Crystal, Space group, Case, Theory, Result, expt.
ordered W₀.₈Mo₀.₂N, P-6m2, "C(N) (site 1 of 3), substituted fraction x = 1/20", PBEsol, density of states within about 0.4 eV of the Fermi level 0.511 states/eV per atom, -
CdPd₅Au₃In₃Sn₃, Cm, two solute atoms near each other, r2SCAN, density of states within about 0.4 eV of the Fermi level 0.315 states/eV per atom, -
SnSi₂, C2/m, "As(Sn) (next to 1 Si and 3 Sn), dopant: As, 12.5%", r2SCAN, density of states within about 0.4 eV of the Fermi level 0.164 states/eV per atom, -
ordered W₀.₅Mo₀.₅Al₅, P312, -, LDA, density of states within about 0.4 eV of the Fermi level 0.196 states/eV per atom, -
Mo₂CuAl₅, P4/mmm, "neutral V(Al) (next to 6 Al, 2 Cu and 4 Mo), supercell size: 32 atoms", PBEsol, density of states within about 0.4 eV of the Fermi level 0.362 states/eV per atom, -
PtNiSi, I-4m2, "neutral Ni(Si), supercell size: 24 atoms", PBE, density of states within about 0.4 eV of the Fermi level 0.547 states/eV per atom, -
TiNbC₂, R-3m, "Hf(Nb), substituted fraction x = 1/7", PBEsol, density of states within about 0.4 eV of the Fermi level 0.293 states/eV per atom, -
NiZnSn₂, P-3m1, "Ag(Zn), -2% equibiaxial strain parallel to (0001), Ag doping level 25%", r2SCAN, density of states within about 0.4 eV of the Fermi level 0.373 states/eV per atom, -
Ba₃ZrRu₂O₉, P6₃/mmc, "Pb(Ba) (site 1 of 2), substituted fraction x = 1/6", PBE, density of states within about 0.4 eV of the Fermi level 0.406 states/eV per atom; spin polarisation near the Fermi level -22.11 %; net spin moment of the cell 3.675 μB; largest spin moment on one atom 0.645 μB, -
manganese aluminum boride MAB phase, -, -, AM05, density of states within about 0.4 eV of the Fermi level 0.665 states/eV per atom; spin polarisation near the Fermi level 2.10 %; largest spin moment on one atom 0.058 μB, "ordered moment 0.71 μB (for Mn, 1.6 K, neutron powder diffraction)"
GeSi3, R-3, -, GFN1-xTB (tight binding), density of states within about 0.4 eV of the Fermi level 0.216 states/eV per atom, -
NbW3S7Se, P3m1, -, GFN1-xTB (tight binding), density of states within about 0.4 eV of the Fermi level 0.260 states/eV per atom, -